Ga2IrLi (No. 225)
functional: LDA
bulk modulus: 150 GPa

MoW2C3 (No. 187)
functional: PET-OMat-S (machine-learned potential)
bulk modulus: 366 GPa

InCu3 (No. 221)
functional: PBE
bulk modulus: 110 GPa

Ga6SeS5 (No. 8)
functional: SevenNet-l3i5+D3(BJ) (machine-learned potential)
bulk modulus: 39 GPa

hafnium(IV) nitride (No. 220)
functional: PET-MAD-S 1.6 (machine-learned potential)
bulk modulus: 143 GPa
experiment: Hf3N4 (cubic (c-Hf3N4), I-43d): bulk modulus 227 GPa

InAgCl2 (No. 166)
functional: PET-MAD-S 1.6 (machine-learned potential)
bulk modulus: 33 GPa

AlGaNP (No. 156)
functional: PBE
bulk modulus: 106 GPa

delta-tungsten mononitride (No. 187)
functional: SevenNet-0 (machine-learned potential)
bulk modulus: 391 GPa
experiment: bulk modulus 383 GPa

Mo2VC3 (No. 187)
functional: SevenNet-l3i5 (machine-learned potential)
bulk modulus: 348 GPa

Hg3Sn2Se4Te (No. 107)
functional: PET-MAD-S 1.6 (machine-learned potential)
bulk modulus: 34 GPa

half-Heusler ScPtSb (F-43m)
functional: PBE
bulk modulus: 112 GPa

PbBa3O (No. 221), constrained to the Sr3PbO lattice
functional: optB88-vdW
bulk modulus: 86 GPa

GaAgK2F6 (No. 225)
functional: PET-OMat-S+D3(BJ) (machine-learned potential)
bulk modulus: 51 GPa

V3NbO8 (No. 71)
functional: PET-OMat-S (machine-learned potential)
bulk modulus: 213 GPa

GaIn3N3Sb (No. 6)
functional: PET-OMAD-S (machine-learned potential)
bulk modulus: 66 GPa

PdNi3 (No. 166)
functional: EAM (force field)
bulk modulus: 152 GPa

Mn2Cd2O7 (No. 227)
functional: MACE-MPA-0 (machine-learned potential)
bulk modulus: 129 GPa

fcc ruthenium
functional: r²SCAN
bulk modulus: 335 GPa
experiment: Ru (P63/mmc): bulk modulus 320.8 GPa (298 K, isothermal)

TiY3O6 (No. 189)
functional: MACE-MPA-0 (machine-learned potential)
bulk modulus: 87 GPa

Pt4GeSi3 (No. 4)
functional: PET-OMat-S (machine-learned potential)
bulk modulus: 154 GPa

NbTaK2O6 (No. 225)
functional: PBEsol
bulk modulus: 197 GPa

Mn2CoFe (No. 225)
functional: MACE-MPA-0 (machine-learned potential)
bulk modulus: 150 GPa

W (Im-3m)
functional: PBEsol
bulk modulus: 323 GPa
experiment: bulk modulus 323.2 GPa (300 K)

fcc silver
functional: LDA
bulk modulus: 139 GPa
experiment: bulk modulus 100.7 GPa (300 K)

rhombohedral Sb (R-3m)
functional: PBE
bulk modulus: 34 GPa
experiment: bulk modulus 42 GPa (298 K)

GaSc4Y2N7 (No. 160)
functional: PET-OMat-S (machine-learned potential)
bulk modulus: 180 GPa

Fe4TaLaSi4 (No. 12)
functional: SevenNet-0 (machine-learned potential)
bulk modulus: 178 GPa

AlInAsSb (No. 25)
functional: PBEsol
bulk modulus: 54 GPa

Cd2Hg2S3Se (No. 156)
functional: LDA
bulk modulus: 62 GPa

RuCrN2 (P3m1)
functional: PET-OMat-S (machine-learned potential)
bulk modulus: 209 GPa

zinc-blende tin carbide (No. 216)
functional: LDA
bulk modulus: 143 GPa

MgCd4Se5 (No. 119)
functional: PBEsol
bulk modulus: 51 GPa